Computed values

With DFT-HSE06, we obtain for K3BiAs6Se12 (P-3) (-1% uniaxial strain along [1-100]) a calculated electronic band gap of 2.18 eV.
Calculations on monoclinic Al2Ge2O7 (C2/m) (at 9 gigapascals) with DFT-HSE06 yield a calculated electronic band gap of 6.16 eV.
With HSE06+D3(BJ), we obtain for Zr2GeAsTe2 (P-4m2) a calculated electronic band gap of 0.00 eV.
With DFT-HSE06, we obtain for cubic PbCd3Te4 (Pm-3m) a calculated electronic band gap of 0.00 eV.
Calculations on cubic triiron aluminide (Fe3Al) (Fm-3m) (+1.5% [110] uniaxial strain) with DFT-PBEsol yield a calculated electronic band gap of 0.00 eV. Measurements on unstrained Fe3Al (Fm-3m) find a band gap of 0 eV (metallic, no gap).
With rSCAN, we obtain for SC16 GaAs (Pa-3) a calculated electronic band gap of 0.00 eV. When GaAs (phase not stated) is measured, the band gap is 1.42 eV (crystalline material).
With PBE0, we obtain for orthorhombic zirconium silicate (ZrSiO4) (Cmmm) a calculated electronic band gap of 3.68 eV. As measured, ZrSiO4 (phase not stated) has a band gap of 6.5 eV.
Calculations on CoPdNi2Si4 (Pm) (-1.5% biaxial strain in the (001) plane) with MS-B86bl yield a calculated electronic band gap of 0.00 eV.
Calculations on trigonal CaKSbCl6 (P312) with MS2 yield a calculated electronic band gap of 3.78 eV.
Calculations on orthorhombic sulfur dioxide (SO2) (Aea2) (+1% [010] uniaxial strain) with evGW0@r²SCAN yield a calculated electronic band gap of 7.53 eV.
With DFT-HSE06, we obtain for orthorhombic Sn3Ag3Y3SrBa2 (Imm2) a calculated electronic band gap of 0.00 eV.
With DFT-r2SCAN, we obtain for monoclinic ordered Mg0.25Hg0.25Zn0.5Te0.25Se0.75 (Cm) (Cm configuration, 67% heteroatomic pairs) a calculated electronic band gap of 1.30 eV.
Calculations on tetragonal ordered Ba0.25Sr0.25Ca0.5S2 (P422) with DFT-HSE06 yield a calculated electronic band gap of 2.33 eV.
Calculations on orthorhombic iridium monosilicide (IrSi) (Pmmn) (in the unit cell of NiSi) with DFT-HSE06 yield a calculated electronic band gap of 0.00 eV.
With r²SCAN+rVV10, we obtain for a sheet of Mo2S2SeTe (+2.4% biaxial strain in its plane) a calculated electronic band gap of 1.16 eV.
With DFT-HSE06, we obtain for α-sodium carbonate (-1.5% biaxial strain in (0001), no Poisson relaxation) a calculated electronic band gap of 5.04 eV.
With OFR2, we obtain for rhombohedral Cu4Ag2Ni (R3m) (at 15 gigapascals) a calculated electronic band gap of 0.00 eV.
With DFT-HSE06, we obtain for LaAgC (P4/nmm) a calculated electronic band gap of 0.00 eV.
With M08-HX, we obtain for triclinic GaSe2 (P1) (+2.4% strain along [100], no Poisson relaxation) a calculated electronic band gap of 3.98 eV.
With DFT-HSE06, we obtain for Ag2CO3 (P21/m) (-1% uniaxial strain along [001]) a calculated electronic band gap of 2.06 eV. In the lab, unstrained Ag2CO3 (monoclinic, P21/m) shows a band gap of 2.36 eV (powder, UV-vis diffuse reflectance).
With r²SCAN+D3(BJ), we obtain for triclinic C30H20 (P-1) (remark: doubtful: the cell isn't fully relaxed) a calculated electronic band gap of 1.58 eV.
Calculations on In4GaN5 (I-4) (+2.4% biaxial strain in the (001) plane) with HSE12 yield a calculated electronic band gap of 1.06 eV. Measurements on Ga0.2In0.8N (alloy, P63mc) find a band gap of 0.98 eV (film, 10 K, photoluminescence).
Calculations on rhombohedral SnLa2BaO6 (R-3) with DFT (LDA) yield a calculated electronic band gap of 3.52 eV.
With r²SCAN+rVV10+SOC, we obtain for tetragonal Au4Ti (I4/m) (biaxially strained by -2% in the (001) plane) a calculated electronic band gap of 0.00 eV.
Calculations on trigonal ZnMg2S2Te (P3m1) (in the unit cell of Mg2SnS2Te) with DFT-HSE06 yield a calculated electronic band gap of 0.45 eV.
With DFT-HSE06, we obtain for Co4P4Se3S (R3) (+3% biaxial strain in the (11-20) plane) a calculated electronic band gap of 1.44 eV.
With rev-vdW-DF2, we obtain for trigonal V3S2Te4 (P3m1) (ferromagnetic configuration) a calculated electronic band gap of 0.00 eV.
Calculations on AlB2-type chromium diboride (biaxially strained by +1% in the (0001) plane) with DFT-HSE06 yield a calculated electronic band gap of 0.00 eV. Measurements on unstrained CrB2 (P6/mmm) find a band gap of 0 eV (a metal, no gap).
Calculations on hexagonal AlMo4GeC2 (P-6m2) (biaxially strained by +1.2% in the (10-10) plane) with DFT-HSE06 yield a calculated electronic band gap of 0.00 eV.
With r²SCAN+rVV10, we obtain for trigonal Sn3ZrS7Te (P3m1) (+1.6% strain along [1-100], no Poisson relaxation) a calculated electronic band gap of 0.00 eV.
With B3PW91, we obtain for hexagonal AgCuBi2O4 (P-6m2) a calculated electronic band gap of 1.96 eV.
Calculations on PtAlIn (P4/nmm) (+1.5% uniaxial strain along [100]) with DFT-HSE06 yield a calculated electronic band gap of 0.00 eV.